Computed values

Within DFT-PBEsol, the (010) surface of ZrSiN2F2 (space group Fdd2) (7.4 Å film) is found to have an ionization potential (IP) of 5.9 eV. Within DFT-PBE, the (11-20) surface plane of ordered In0.2Ga0.4Al0.4As (space group R3m) (slab thickness = 6.2 Å) is found to have an ionization potential (IP) of 5.1 eV. A (0001) surface slab of LiNbO3 (≈9 Å thick, Li → Na substitution at the outermost Li sites) was studied in HSE06@PBE, where its computed bandgap energy equals 5.5 eV. Within DFT-PBEsol, a sheet of Bi2Se3 (under +1% of biaxial strain in its plane) is found to have a computed max. energy gap near E_F of 0.722 eV and a computed electronic gap between occupied and empty levels of 0.722 eV. Ti2PtNiSi2 (space group Pmc21) was studied in PET-OMat-S+D3(BJ) (machine-learned potential), where its lowest optical-branch frequency at the BZ center (negative for an imaginary mode) equals 104.7 cm^-1. The (100) surface plane of PtCu2 (space group C2/m) (slab thickness = 7.9 Å) was studied in DFT-PBE, where its work function φ equals 4.9 eV. The (001) surface plane of NaCl-type LuS (slab thickness = 21.2 Å) was studied in DFT-PBE (remark: doubtful: the k-mesh, or the interpolation on it, may be too coarse), where its electronic density of states near the Fermi level (within about 0.2 eV) equals 0.379 states/eV per atom. Within DFT-PBEsol, the (100) surface plane of HfTiN (space group Cmmm) (slab thickness = 7.0 Å) is found to have an E_surf of 2.3 J m⁻². The (11-20) surface of MgInAlO4 (space group R3m) (6.6 Å film) was studied in DFT-PBE, where its E_vac − E_CBM equals 3.8 eV. The (010) surface of W2Co2BP (space group Pmn21) (5.8 Å film) was studied in DFT-PBE (remark: doubtful: it includes the strain energy of another functional's geometry), where its E_surf equals 2.7 J m⁻². Sb substituting for Cd in a sheet of CdCl2 (25% Sb) was studied in DFT-PBEsol, where its net spin magnetization integrated over the cell equals 1 μB and its highest spin magnetic moment among all atomic sites equals 0.364 μB. ordered Nb0.5Ta0.5VO4 (space group Pm) was studied in DFT-r2SCAN, where its electronic density of states near the Fermi level (within about 0.4 eV) equals 0.308 states/eV per atom, its spin polarization P close to the Fermi level equals 85.63 % and its highest spin magnetic moment among all atomic sites equals 1.847 μB. The (100) surface plane of MoGaAs (space group I4mm) (slab thickness = 6.6 Å) was studied in DFT-r2SCAN, where its electronic density of states near the Fermi level (within about 0.2 eV) equals 0.701 states/eV per atom. The (100) surface plane of MgGeO3 (space group C2/m) (slab thickness = 6.2 Å) was studied in rigid-ion Morse (force field), where its E_surf equals 0.7 J m⁻². Within SevenNet-l3i5 (machine-learned potential), ordered Hf0.5Ti0.5O2 (space group Pmn21) is found to have a heat of formation of -3.2 eV per atom. Experimentally, HfTiO4 (orthorhombic alpha-PbO2 type, disordered, Pbcn) has a formation enthalpy of -2034 kJ/mol (powder, 298 K, oxide-melt solution calorimetry with tabulated oxide enthalpies). Within DFT-r2SCAN, the (001) surface plane of rock-salt AgCl (slab thickness = 11.2 Å) is found to have an ionization potential (IP) of 5.8 eV. Experiment gives AgCl (Fm-3m) an ionisation energy of 6 eV (photoemission threshold). Within DFT-r2SCAN, 2H-WTe2 (space group P63/mmc) (remark: doubtful: it includes the strain energy of another functional's geometry) is found to have a heat of formation of -0.1 eV per atom. Experiment gives WTe2 (Pmn21) a formation enthalpy of -38 kJ/mol (single crystal, 298.15 K, fluorine combustion calorimetry). Within r²SCAN+D3(BJ), La substituting for Ba in BaH2 (space group Pnma) (1 in 8) (remark: doubtful: it includes the strain energy of another functional's geometry) is found to have a substitutional energy of 0.7 eV. Within MACE-MPA-0+D3(BJ) (machine-learned potential), a neutral aluminum vacancy (site 1 of 2) in Ga2AlN3 (space group P3m1) (36-atom supercell, referenced to the pure elements) is found to have a ΔE_f of 8.9 eV. Within DFT-PBEsol, the (110) surface plane of rock-salt NbC (slab thickness = 6.3 Å) is found to have a mean NN distance of 2.114 Å, a distance between the top and bottom atomic planes of the slab of 4.682 Å and a smallest interatomic separation of 2.069 Å. An antimony-on-selenium substitution in ordered CdS0.5Se0.5 (space group R3m) (14.3% Sb doping) was studied in DFT-PBE (remark: doubtful: the moment doesn't fit the electron count, so bands are partly filled on this k-mesh), where its net spin magnetization integrated over the cell equals 0.783 μB and its highest spin magnetic moment among all atomic sites equals 0.149 μB. Within DFT (LDA), the (010) surface plane of WNb (space group Cmmm) (slab thickness = 18.2 Å) (remark: doubtful: it includes the strain energy of another functional's geometry) is found to have an E_surf of 3.0 J m⁻². Within DFT (LDA), a freestanding sheet of ordered Hf0.5Zr0.5S2 (space group C2/m) (N = 2 layers) is found to have an E_vac − E_CBM of 5.6 eV. The (100) surface plane of LiBeAs (space group P4/nmm) (slab thickness = 11.3 Å) was studied in HSE06@PBE, where its computed minimum direct band gap equals 2.309 eV. A sheet of WS3 (space group P4/ncc) (3 layers) was studied in PBE+D3(BJ), where its E_vac − E_CBM equals 4.8 eV. Within DFT-PBEsol, Pb4SnSeTe4 (space group R3m) is found to have an a-axis lattice constant of 4.485 Å, a c lattice constant of 54.94 Å, a D_calc of 8.000 g/cm³, a mean NN distance of 3.152 Å and a smallest interatomic separation of 3.014 Å. The (010) surface plane of Fe5CoNi2 (space group Cmm2) (slab thickness = 9.6 Å) was studied in DFT-r2SCAN, where its work function φ equals 4.9 eV. Sr2PtAgAs2 (space group P-6m2) was studied in PET-OMat-S (machine-learned potential), where its average volume per atom equals 25 Å³ per atom. Within DFT (LDA), the (001) surface plane of InSc2N3 (space group Immm) (slab thickness = 9.6 Å) is found to have an ionization potential (IP) of 4.1 eV. The (100) surface plane of Ge2SiC (space group Pmn21) (slab thickness = 6.2 Å) was studied in r²SCAN+SOC (remark: doubtful), where its work function φ equals 4.5 eV. A neutral silver vacancy in KAgTe (space group P4/nmm) (24-atom host supercell) was studied in DFT-PBEsol, where its mean radial shift ⟨Δr⟩ of the defect's first neighbours (negative if inward) equals -0.012 Å and its displacement d_max of the most displaced host atom equals 0.151 Å. Within PBE+D3(BJ), ordered Sb2Se1.5Te0.5S (space group Cm) is found to have a computed bandgap energy of 0.3 eV.